Calculated properties

crystal, space group, case, measured, functional, remark, result
orthorhombic ordered AlAs0.25Sb0.75, "Amm2, No. 38", -, -, MS2, -, theoretical widest gap near the Fermi level 0.950 eV; theoretical gap between filled and empty levels 0.950 eV
rhombohedral PdNi(10-10) surface, "R-3m, No. 166", thickness t = 6.1 Å, -, PW91, -, density of states within about 0.2 eV of the Fermi level 1.507 states/eV per atom; spin polarisation near the Fermi level -77.02 %; largest spin moment on one atom 0.883 μB
orthorhombic GaScAlBN4, "Aem2, No. 39", -, -, DFT (LDA), -, theoretical band gap 2.69 eV
monoclinic ordered Ge0.375Si0.625, "Cm, No. 8", "neutral vacant Si site (site 4 of 5), supercell size: 32 atoms, chemical potential limit: Ge-rich", -, SevenNet-l3i5 (machine-learned potential), -, formation energy 1.74 eV
orthorhombic ordered Na0.5Li0.5C(100) surface, "Imm2, No. 44", thickness t = 8.1 Å, -, DFT-PBE, -, electron affinity 0.99 eV
tetragonal Al3PAs2, "I-4m2, No. 119", -, -, HSE06@PBE, -, theoretical widest gap near the Fermi level 2.112 eV; theoretical gap between filled and empty levels 2.112 eV
orthorhombic SnPb3Se2S2, "Pmm2, No. 25", -, -, SevenNet-0 (machine-learned potential), -, volume 28.5 Å³ per atom
TiNbN2, P-6m2, "(11-20) surface, 4.4 Å film", -, DFT-PBE, -, mean distance to the nearest neighbour 2.046 Å; distance between the film's outermost nuclei 2.787 Å; shortest distance between two atoms 1.972 Å
tetragonal ZrOS, P4/nmm, "(100) surface, 3.6 Å film", -, HSE06@PBE, -, ionization energy 7.02 eV
calcite calcium carbonate, -, "substitutional N impurity at the O site, 1 of 24 replaced", -, r2SCAN+rVV10, -, net spin moment of the cell 1 μB; largest spin moment on one atom 0.371 μB
hexagonal ordered Hf0.5Zr0.5N, "P-6m2, No. 187", "neutral Zr-on-Hf antisite, in-plane strain: -1.2% biaxial, plane: (0001), cell size: 36 atoms, μi = μi(pure element)", -, SevenNet-l3i5 (machine-learned potential), -, formation energy 0.31 eV
monoclinic Hf2ZrS6, "C2/m, No. 12", "2D sheet, layer number N = 1", -, PET-OMAD-S+D3(BJ) (machine-learned potential), -, formation energy -1.56 eV per atom
rhombohedral Co3Cu3Al2(10-10) surface, "R-3m, No. 166", thickness t = 3.5 Å, -, SevenNet-l3i5 (machine-learned potential), -, surface energy 1.86 J/m²
SiSn, F-43m, "neutral Si vacancy, 32-atom cell, Sn-rich", -, PBE+rVV10L, doubtful: it includes the strain energy of another functional's geometry, formation energy 1.79 eV
Pb4Hf3ZrS12, Pm, -, -, HSE03, -, theoretical band gap 1.49 eV
LuIn3Al4O12, R3, -, -, SevenNet-l3i5 (machine-learned potential), -, bulk modulus 164 GPa
tetragonal chromium disulfide, "I-42d, No. 122", -, -, PET-OMat-S (machine-learned potential), -, formation energy -0.35 eV per atom
orthorhombic Hf2TiWSi8, "C222, No. 21", -, -, DFT-PBE, -, formation energy -0.44 eV per atom
rhombohedral WSSe, "R3m, No. 160", "2D sheet, 4-layer slab", -, PBE+D3(BJ), doubtful, work function 3.27 eV
CdI2-type platinum dioxide, -, "2D sheet, layer number N = 1", -, PBE+D3(BJ), -, hole mass (harmonic mean over directions) 2.791 m_e
cubic perovskite cesium cadmium bromide, -, -, volume = 30.28 Å³/atom (diffraction), DFT-r2SCAN, -, volume 34.1 Å³ per atom
rhombohedral Li4PCl, "R-3m, No. 166", -, -, PBE0@PBE, -, theoretical band gap 2.15 eV
rhombohedral TiHfCN, "R-3m, No. 166", "neutral native C interstitial, 32-atom host supercell", -, DFT-PBEsol, -, density of states within about 0.4 eV of the Fermi level 0.311 states/eV per atom
monoclinic GaAl5Sb4As2, "Pm, No. 6", -, -, LAK, doubtful: it includes the strain energy of another functional's geometry, formation energy -0.33 eV per atom
tetragonal Co2NiAl(100) surface, "I4/mmm, No. 139", thickness t = 5.3 Å, -, DFT-PBE, -, density of states within about 0.2 eV of the Fermi level 1.355 states/eV per atom; spin polarisation near the Fermi level -73.02 %; largest spin moment on one atom 1.457 μB
tungsten disulfide, -, "neutral vacant W site in a sheet, 36-atom host supercell", -, DFT (LDA), -, theoretical widest gap near the Fermi level 0.941 eV; theoretical gap between filled and empty levels 0.172 eV
monoclinic Ba3P4, "Cc, No. 9", "substitutional La impurity at the Ba site (site 2 of 2), 1 of 12 replaced", -, DFT-PBE, -, substitution energy -0.05 eV
tetragonal Zn2CdSb2P4, "P-42m, No. 111", "substitutional Ga impurity at the Cd site, 1 of 4 replaced", -, DFT-PBE, -, substitution energy 0.05 eV
trigonal InGaNAs, "P3m1, No. 156", "neutral Cu at an interstitial site, vs. pure elements, 32 atoms/cell", -, PET-MAD-S 1.6 (machine-learned potential), -, formation energy 1.11 eV
Pd2TeSe3, P21, "neutral Pd vacancy (next to 4 Se), 24-atom cell, from the pure elements", -, DFT-PBE, -, formation energy 1.85 eV
orthorhombic ordered Mg0.25Cd0.75O(010) surface, "Amm2, No. 38", thickness t = 8.6 Å, -, DFT-r2SCAN, -, ionization energy 5.42 eV
ZrSiN2O, Cc, "(010) surface, 11.5 Å film", -, DFT-HSE06, -, electron affinity 3.08 eV